Calculated properties

## Co₅Pt₇ (Cm, #8)
DFT-r2SCAN results
elongation of the equilibrium crystal shape: 1.028
flatness of the Wulff construction: 1.03
dominant facet family's share of the equilibrium crystal shape (ECS) area: 32 %
⟨γ⟩_Wulff: 1.85 J m⁻²
5 nm particle formation energy: 0.104 eV/atom
sphericity (Wulff construction): 0.93

## Ga₃Ti₂Zr₃(0001) slab (P6₃/mcm, #193)
RPBE results
DFT-RPBE adsorption energy E_ads of H: -1.183 eV

## chalcopyrite CuAlSe2 (I-42d)
the study of doping limits (r2SCAN, against HSE06's band edges) results
n-type dopability limit below the conduction-band minimum (CBM): 1.14 eV
p-type doping limit above the VBM: -0.29 eV

## Ag16Zn8Si8Se31S (P1)
r2SCANh results
calculated VBM–CBM gap: 2.05 eV

## Ba4TiN4 (P-1)
DFT-r2SCAN results
net magnetic moment μ: 0.00 μ_B/atom

## Sr3ZnV12O32 (Cm)
DFT-HSE06 results
remark: the magnetic order is undecided
maximum local magnetic moment: 0.76 μB
saturation magnetic polarisation J_s: 0.07 T
magnetic energy difference ΔE = E_other − E_FM (lowest-energy other order): 0.0 meV per magnetic atom

## La₃O₆Y (R3̄, #148), point defect Ca_La
the study of a defect (r2SCAN, against HSE06's band edges, with one trapped carrier's self-interaction removed) results
dopant defect formation energy with E_F at the centre of the gap: 0.01 eV

## BaLa₃Se₄ (P6₃/mmc, #194)
r2SCAN+rVV10 results
E_form: -2.28 eV/atom

## F₄₈Ge₇Sn₈Ta (Fmmm, #69)
r2SCAN0 results
remark: the magnetic order is undecided
maximum local magnetic moment: 0.39 μB
saturation magnetic polarisation J_s: 0.01 T

## AgF₃Mg (Pnma, #62)
DFT-r2SCAN results
calculated VBM–CBM gap: 2.75 eV

## Ag₂HgSe₂SiTe₂ (C2, #5), point defect Alᵢ
a hydrogen-like model (on r2SCAN+rVV10's band mass) results
remark: a hydrogen-like estimate
donor level below the CBM (HSE06): 0.01 eV

## K2HoWO4(PO4) (Ibca)
DFT-r2SCAN results
E_form: -2.83 eV/atom

## AlNOZn (Pmc2₁, #26)
the study of doping limits (r2SCAN+rVV10, against HSE06's band edges) results
p-type doping limit above the VBM: 1.52 eV

## E-phase NiSiTi
DFT-r2SCAN results
shear elastic modulus: 115 GPa
E: 286 GPa

## Rh₂SiZn (Fm3̄m, #225)
DFT-r2SCAN results
shear elastic modulus: 73 GPa
E: 197 GPa

## LiNiO₄Sn (Imma, #74), start: HSE06
G0W0 from HSE06 results
QP energy gap E_g from HSE06-based G0W0: 2.58 eV
minimum spin-conserving direct band gap (HSE06+G0W0): 2.90 eV
CBM exchange splitting (G0W0, HSE06 starting point): 0.85 eV
VBM exchange splitting ΔE_ex (G₀W₀/HSE06): 0.74 eV

## Ir₃Si₄Zr₂ (Cmce, #64)
DFT-PBEsol results
density: 10.72 g cm⁻³
energy above the lowest-energy combination of other phases: -8 meV/atom
Fermi-level density of states: 0.31 per eV per atom

## Sr2La2O5 (C2/c)
DFT-HSE06 results
calculated lowest direct bandgap: 4.61 eV

## OsSb₂ (Pnnm, #58)
r2SCAN+rVV10 results
E_form: -0.06 eV/atom
experiment: formation enthalpy -22.2 kJ/mol (powder, high-temperature direct synthesis calorimetry)

## GeNiZr (P6̄2m, #189)
DFT-r2SCAN results
E_form: -0.70 eV/atom

## Br₃La₃P(100) slab (I4₁32, #214)
DFT-r2SCAN results
non-dissociative H₂ adsorption energy with the r2SCAN functional: -0.19 eV

## Os3PtAl4 (Pmmm)
RPA on RPBE's orbitals, for r2SCAN's lowest face results
surface formation energy calculated within the random-phase approximation (RPA): 2.57 J m⁻²

## AcNbO₄ (I4₁/a, #88)
DFT-HSE06 results
calculated VBM–CBM gap: 6.05 eV

## beta-P₂W, NM calculation
r2SCAN+rVV10 results
volume: 14.7 Å3/atom
experiment: P2W (Cmc21): volume 14.64 Å³/atom (diffraction)